{"formula": "Ba3Ca3AlBiO2", "sg": "P-4m2", "xc": "SevenNet-0 (machine-learned potential)", "enthalpy of formation [eV per atom]": -1.4}
{"formula": "YScSi₂O₇", "sg": "C2", "xc": "DFT-PBE", "remark": "doubtful: it includes the strain energy of another functional's geometry", "enthalpy of formation [eV per atom]": -3.1}
{"formula": "Ga₂NP", "sg": "P3m1", "xc": "PET-MAD-S 1.6+D3(BJ) (machine-learned potential)", "enthalpy of formation [eV per atom]": -0.4}
{"formula": "SrGa₂TiO₆", "sg": "R32", "xc": "AM05", "remark": "doubtful: it includes the strain energy of another functional's geometry", "enthalpy of formation [eV per atom]": -2.3}
{"formula": "GeBiInSe₄", "sg": "I4̄m2", "xc": "optB88-vdW", "remark": "doubtful: it includes the strain energy of another functional's geometry", "enthalpy of formation [eV per atom]": -0.2}
{"formula": "WSn3S3Se5", "sg": "P3m1", "xc": "rev-vdW-DF2", "enthalpy of formation [eV per atom]": -0.3}
{"formula": "ScCrB₄", "sg": "Pbam", "xc": "DFT-PBE", "enthalpy of formation [eV per atom]": -0.7}
{"formula": "Co3TeF12", "sg": "I4/mmm", "xc": "PBE+U", "enthalpy of formation [eV per atom]": -2.2}
{"formula": "CdGeO2I2", "sg": "Pmm2", "xc": "DFT (LDA)", "enthalpy of formation [eV per atom]": -1.0}
{"formula": "Sn₂Si₂CGe₃", "sg": "Amm2", "xc": "rSCAN", "remark": "doubtful: it includes the strain energy of another functional's geometry", "enthalpy of formation [eV per atom]": 0.4}
{"formula": "BaBi₂Cr₂O₇", "sg": "C2", "xc": "PBE+U", "enthalpy of formation [eV per atom]": -2.0}
{"formula": "ordered Zr₁.₅Ti₀.₅NbN₃", "sg": "Pm", "xc": "PET-OMAD-S (machine-learned potential)", "enthalpy of formation [eV per atom]": -1.7}
{"formula": "β-gallium monoselenide", "sg": "P6₃/mmc", "experimental value": "GaSe (P-6m2): formation enthalpy = -159 kJ/mol (298 K)", "xc": "DFT (LDA)", "enthalpy of formation [eV per atom]": -0.5}
{"formula": "Cu₄GaAsO₈", "sg": "I4̄m2", "xc": "DFT-PBEsol", "enthalpy of formation [eV per atom]": -0.9}
{"formula": "TaNbCo6Al4", "sg": "Pmm2", "xc": "DFT-r2SCAN", "remark": "doubtful: it includes the strain energy of another functional's geometry", "enthalpy of formation [eV per atom]": -0.4}
{"formula": "Ta₂W₃N₅", "sg": "Cm", "xc": "DFT-PBEsol", "enthalpy of formation [eV per atom]": -0.7}